compound, symmetry, case, method, result, experiment
AlHgCoRh, "F-43m, #216", -, hybrid DFT (HSE06), calculated band-gap energy 0.0 eV, -
WC-type MoP, -, -2% biaxial strain in the (11-20) plane, PBEsol+DMFT, largest long-lived d-shell local moment in the paramagnetic state 0.021 Bohr magnetons; largest unscreened (instantaneous) d-shell local moment 1.709 Bohr magnetons; quasiparticle mass renormalization 1.089, -
NiMnGe, "P6_3/mmc, #194", spins up-up-down-down, hybrid DFT (HSE06), calculated band-gap energy 0.0 eV, -
Li7Rh, "Fm-3m, #225", -, PET-MAD-S 1.6 (machine-learned potential), atomic volume 15 Å³ per atom, -
Pd2USi2, "I4/mmm, #139", +1.2% biaxial strain in the (001) plane, MACE-MPA-0 (machine-learned potential), atomic volume 17 Å³ per atom, unstrained Pd2USi2 (I4/mmm): volume = 17.67 Å³/atom (diffraction)
VZrS2Se2, "P-6m2, #187", on the lattice of MoVS2Se2, r2SCAN+D3(BJ), DOS near E_F (about ±0.2 eV) 0.404 states/eV per atom; spin polarisation in the vicinity of the Fermi level -25.82 %; highest spin moment of any atom 0.969 Bohr magnetons, -
NiRuVSi3, "Pmm2, #25", -, DFT-PBEsol, atomic volume 14 Å³ per atom, -
ScLu3O6, "R-3, #148", -, SevenNet-0 (machine-learned potential), formation energy per atom -3.7 eV/atom, -
ordered Sn0.1Si0.4Ge0.5, "Imm2, #44", +4.5% shear strain between [100] and [001], DFT (r2SCAN), E_strain 9.757 meV per atom; tangential stress 3.047 GPa, -
Cd4SeTeS2, Amm2, +1.6% biaxial strain in the (100) plane, DFT (r2SCAN), unit-cell parameter a 4.267 Å; lattice parameter b 8.800 Å; c 12.39 Å; volumetric mass density 5.143 g/cm3; ⟨d_NN⟩ 2.624 Å; shortest center-to-vertex distance in the Se coordination polyhedron 2.682 Å, -
TlTe, "I4/mcm, #140", on the lattice of TlSe, BLYP, DOS near E_F (about ±0.2 eV) 0.169 states/eV per atom, -
Zr3S4Te2, "P3m1, #156", at 3 GPa, HSE06+D3(BJ), calculated band-gap energy 0.0 eV, -
ordered As2Te1.5S1.5, "Cm, #8", -, r2SCAN+D3(BJ), atomic volume 25 Å³ per atom, -
ZnZrMg, "P4/nmm, #129", -, DFT (LDA), atomic volume 18 Å³ per atom, -
Fe4RuZr5, "P4/mmm, #123", on the lattice of Ti5RuFe4, DFT-PBEsol, DOS near E_F (about ±0.2 eV) 0.486 states/eV per atom, -
BaLi2GeO4, "I-42m, #121", -, MACE-MPA-0 (machine-learned potential), atomic volume 13 Å³ per atom, -